First-principles data

compound & space group & system & theory & remark & result & experiment \\
\hline
CaThI2Br4 & C2 & - & rev-vdW-DF2 & - & m$_{e}$* 1.27 m₀ & - \\
monoclinic LaScO$_{3}$ (lanthanum scandate) & P2$_{1}$/m & - & DFT-PBEsol & - & cell parameter a 6.110 Å; b-axis length 3.986 Å; c 6.661 Å; density ρ 4.942 g/cm³; mean distance to the closest neighbouring atom 2.086 Å; interaxial angle β in the conventional cell 106.1 degrees & LaScO3 (perovskite, Pnma): density = 5.786 g/cm³ (from unit-cell volume) \\
monoclinic AlGaPBi & Cc & - & DFT (LDA) & - & average volume per atom 24.6 Å^3/atom & - \\
rhombohedral HfSH$_{2}$ & R-3m & - & r2SCAN+D3(BJ) & - & computed minimum direct band gap 1.352 eV & - \\
WC-type niobium nitride & P-6m2 & - & optB86b-vdW & - & density of electronic states g(E) within roughly 0.4 eV on either side of the Fermi level 0.156 states/eV per atom & - \\
trigonal Ti$_{3}$SeO$_{5}$ & P31m & - & HSE06+D3 & - & density ρ 3.717 g/cm³; mean distance to the closest neighbouring atom 2.015 Å; cell parameter a 5.281 Å; c 5.596 Å; ⟨d⟩ from the Se site to its 3 NNs 2.546 Å & - \\
tetragonal barium peroxide & I4/mmm & +1.5% uniaxial strain along [001], other dimensions held & revPBE0 & - & computed minimum direct band gap 4.720 eV & - \\
rock-salt SnSb & Fm-3m & - & DFT-HSE06 & - & computed bandgap energy 0.00 eV & SnSb (alloy, R-3m): band gap = 0 eV (metallic, no gap) \\
rhombohedral BiInF$_{6}$ & R-3 & - & DFT-PBEsol & doubtful & cell parameter a 5.826 Å; c 15.05 Å & - \\
Ag2InGaSe2Te2 & C2 & +3% biaxial strain in the (001) plane, other dimensions held & PBEsol+D3(BJ) & doubtful: the gap is so narrow that the bands may be crossed or inverted & computed bandgap energy 0.11 eV & - \\
Na3In3SeS5 & P31m & at 1 GPa & DFT-HSE06 & - & average volume per atom 21.3 Å^3/atom & - \\
orthorhombic Zr$_{2}$TiCo$_{6}$Sn$_{3}$ & Immm & - & DFT-PBEsol & without LO-TO splitting & highest phonon wavenumber at q = 0 (without LO–TO splitting) 246 1/cm & - \\